Simulation summary

Task: estimate the HSEsol result for a (11-20) slab of CuPt-ordered In0.5Ga0.5As (8.3 Å thick film).
Answer: calculated lowest direct band-gap energy E_dir 1.667 eV
In the lab, bulk In0.5Ga0.5As (alloy, F-43m) shows a band gap of 0.81 eV.

Q: What does HSE06 give for ordered Hf0.5Ti0.5O2 in P-42_1m?
A: The calculated lowest direct band-gap energy E_dir is 3.943 eV.

Q: What does HSE03 give for the (11-20) surface of MgZnO2 in R3m (6.5 Å film)?
A: The calculated lowest direct band-gap energy E_dir is 3.272 eV.
As measured, MgZnO2 (alloy, P63mc) has a band gap of 4.5 eV (film).

Task: estimate the PBE0@PBE result for the (11-20) surface of MgGeN2 in P3m1 (9.6 Å film).
Answer: calculated lowest direct band-gap energy E_dir 2.780 eV
As measured, MgGeN2 (Pna21) has a band gap of 4.28 eV (film, optical transmittance).

Q: What does PBE give for a (11-20) slab of ordered Mg0.75Zn0.25O in R-3m (4.5 Å thick film)?
A: The calculated lowest direct band-gap energy E_dir is 0.649 eV.

Task: estimate the PBE result for a (001) surface slab of HfLa2BaO6 (ca. 9 Å thick, in the ordered crystal's own setting, outermost La sites occupied by Bi).
Answer: calculated lowest direct band-gap energy E_dir 2.972 eV

Task: estimate the HSE06 result for a (11-20) slab of ordered Ge0.75Si0.25 in P3m1 (slab thickness 6.0 Å, H-passivated).
Answer: calculated lowest direct band-gap energy E_dir 3.003 eV

Task: estimate the PBE result for an ultrathin sheet of MoSSe in P-3m1 (layer count 2).
Answer: calculated lowest direct band-gap energy E_dir 1.656 eV

Q: What does LAK give for an ultrathin sheet of B2CSe in R3m (layer count 3)?
A: The calculated lowest direct band-gap energy E_dir is 2.934 eV.

Task: estimate the PBE result for a (0001) slab of ordered Sn0.5Ge0.5 in R-3m (slab thickness 7.2 Å, H-passivated) (remark: doubtful: the gap is so narrow that the bands may be crossed or inverted).
Answer: calculated lowest direct band-gap energy E_dir 0.037 eV

Q: What does PBEsol+D3(BJ) give for the (0001) surface of trigonal Te in P3121 (17.9 Å film) (remark: doubtful: the gap is so narrow that the bands may be crossed or inverted)?
A: The calculated lowest direct band-gap energy E_dir is 0.352 eV.
In the lab, bulk Te (P3221) shows a band gap of 0.33 eV.

Q: What does PBE give for the (11-20) surface of InAlN2 in R3m (6.7 Å film)?
A: The calculated lowest direct band-gap energy E_dir is 1.142 eV.
When Al0.5In0.5N (alloy, wurtzite, P63mc) is measured, the optical gap is 2.56 eV (film, sputtered on sapphire, degenerate n-type 10^20-10^21 cm-3, Burstein-Moss shifted).

Task: estimate the PBE0@PBE result for an ultrathin sheet of GaInSSe in R3m (1-layer).
Answer: calculated lowest direct band-gap energy E_dir 3.480 eV

Task: estimate the PBE result for a (0001) slab of corundum-type In2O3 in R-3c (4.8 Å thick film).
Answer: calculated lowest direct band-gap energy E_dir 1.238 eV
In the lab, bulk In2O3 (Ia-3) shows a band gap of 2.93 eV (single crystal, photoelectron spectroscopy).

Q: What does PBE give for a (110) slab of alpha-SnS (7.6 Å thick film)?
A: The calculated lowest direct band-gap energy E_dir is 1.123 eV.
In experiments on bulk SnS (orthorhombic, Pnma), the smallest direct gap is 1.3 eV (approximate).

Q: What does r2SCAN give for a (10-10) slab of wurtzite CuCl (9.9 Å thick film) (remark: doubtful: the cells may differ in a second way, such as a distortion that only some of them made, so their differences needn't come from the stated change)?
A: The calculated lowest direct band-gap energy E_dir is 1.569 eV.
Measurements on bulk CuCl (F-43m) find a band gap of 3.5 eV (direct, approximate).

Task: estimate the r²SCAN+D4 result for a (010) slab of Cd3SeTe2 in Imm2 (20.6 Å thick film).
Answer: calculated lowest direct band-gap energy E_dir 1.285 eV

Task: estimate the HSE03 result for a sheet of ZrSnS4 in P2/m (1 layer).
Answer: calculated lowest direct band-gap energy E_dir 1.594 eV

Task: estimate the PBE0@PBE result for an ultrathin sheet of 2H-WSSe (layer count 3).
Answer: calculated lowest direct band-gap energy E_dir 1.732 eV
When WSSe (alloy, P63/mmc) is measured, the optical gap is 1.77 eV (1 layer, micro-photoluminescence peak).

Task: estimate the LDA result for an ultrathin sheet of BP in P6_3/mmc (layer count 2).
Answer: calculated lowest direct band-gap energy E_dir 0.295 eV
Experiment gives BP (F-43m) a smallest direct gap of 4.25 eV (film, photo- and electroreflectance).

Task: estimate the rev-vdW-DF2 result for ScGe2SbS5 in P3m1.
Answer: calculated lowest direct band-gap energy E_dir 0.836 eV

Task: estimate the r²SCAN+D4 result for a sheet of Sb2SeTe2 in R-3m (2 layers).
Answer: calculated lowest direct band-gap energy E_dir 0.577 eV
In the lab, bulk Sb2SeTe2 (alloy, R-3m) shows a band gap of 0.42 eV (98 K, FTIR).

Task: estimate the LDA result for an ultrathin sheet of 1T-SnSe2 in P-3m1 (1-layer).
Answer: calculated lowest direct band-gap energy E_dir 0.994 eV
In experiments on bulk SnSe2 (CdI2 type, P-3m1), the smallest direct gap is 1.62 eV (single crystal, 300 K, forbidden direct transitions, optical absorption edge).

Q: What does PBEsol give for a (11-20) slab of ScKSTe in R3m (4.1 Å thick film)?
A: The calculated lowest direct band-gap energy E_dir is 2.101 eV.

Task: estimate the MS2 result for the (110) surface of SnS2 in I-42d (11.7 Å film).
Answer: calculated lowest direct band-gap energy E_dir 1.974 eV
In experiments on bulk SnS2 (P-3m1), the smallest direct gap is 2.88 eV (optical measurement).

Task: estimate the PBE0@PBE result for a (010) slab of ordered Ge0.5Si0.5O2 in Cmmm (6.1 Å thick film).
Answer: calculated lowest direct band-gap energy E_dir 5.147 eV

Q: What does HSE06 give for a (001) slab of TiGeO4 in P2_1/c (4.9 Å thick film)?
A: The calculated lowest direct band-gap energy E_dir is 4.308 eV.

Task: estimate the LAK result for AlB2N3 in I-4m2.
Answer: calculated lowest direct band-gap energy E_dir 4.575 eV

Task: estimate the HSE03 result for ReSTe in F-43m.
Answer: calculated lowest direct band-gap energy E_dir 0.975 eV

Q: What does r²SCAN+D3(BJ) give for a (110) surface slab of GaN (thickness ≈ 10 Å)?
A: The calculated lowest direct band-gap energy E_dir is 2.024 eV.

Q: What does LDA give for the (001) surface of rock-salt AgCl in Fm-3m (16.3 Å film)?
A: The calculated lowest direct band-gap energy E_dir is 2.083 eV.
When bulk AgCl (Fm-3m) is measured, the smallest direct gap is 5.15 eV (single crystal, direct transition at zone centre).

Q: What does PBE0@PBE give for an ultrathin sheet of 3R-MoTe2 in R3m (layer count 3)?
A: The calculated lowest direct band-gap energy E_dir is 2.029 eV.
Experimentally, MoTe2 (P63/mmc) has a smallest direct gap of 1.06 eV (roughly, as the A exciton's energy, at an unstated temperature, by spectroscopic ellipsometry, on exfoliated multilayer flakes).